Calculations on BaPd2Ge (space group No. 166) with r2SCAN+rVV10 yield a formation enthalpy of -0.68 eV atom⁻¹. With RPA@r2SCAN, we obtain for In3Sb2 (space group P-3m1) a formation enthalpy of -0.02 eV atom⁻¹. Calculations on BaAl2Sn3 (space group No. 191) with PBEsol (remark: doubtful: it relaxed to a cell whose proportions differ from the given one's by over 8%) yield a formation enthalpy of -0.18 eV atom⁻¹. Calculations on Zr4FeNi (space group No. 123) with PBEsol yield a formation enthalpy of -0.18 eV atom⁻¹. Calculations on BaB2C2 (space group No. 140) with PBEsol yield a formation enthalpy of -0.24 eV atom⁻¹. With PBEsol, we obtain for Sn4MgS5 (space group R-3m) a formation enthalpy of -0.63 eV atom⁻¹. Calculations on CaHOBr (space group No. 186) with LDA yield a formation enthalpy of -2.32 eV atom⁻¹. Calculations on Y2ScCu2AgO6 (space group No. 5) with LDA (remark: doubtful: it includes the strain energy of another functional's geometry) yield a formation enthalpy of -2.61 eV atom⁻¹. With LDA, we obtain for Ba2CdBiAs (space group Cmc21) a formation enthalpy of -0.96 eV atom⁻¹. Calculations on L21 Co2FeSi with PBEsol yield a formation enthalpy of -0.39 eV atom⁻¹. Experiment gives it a formation enthalpy of -154 kJ/mol (powder, 298 K, high-temperature direct synthesis calorimetry). With r2SCAN, we obtain for NaLuP2O6 (space group No. 146) a formation enthalpy of -2.45 eV atom⁻¹. Calculations on CaIrCu (space group Imma) with LAK (remark: doubtful: it includes the strain energy of another functional's geometry) yield a formation enthalpy of -0.39 eV atom⁻¹. Calculations on ordered Ti0.2Zr0.8 (space group No. 87) with HSE06 yield a formation enthalpy of 0.12 eV atom⁻¹. With SevenNet-0 (machine-learned potential), we obtain for WMo2 (space group No. 63) a formation enthalpy of -0.02 eV atom⁻¹. Calculations on LiSc2BiO6 (space group No. 146) with LDA (remark: doubtful: it includes the strain energy of another functional's geometry) yield a formation enthalpy of -2.70 eV atom⁻¹. Calculations on CsSnS3 (space group No. 2) with rev-vdW-DF2 (remark: doubtful: it includes the strain energy of another functional's geometry) yield a formation enthalpy of -0.84 eV atom⁻¹.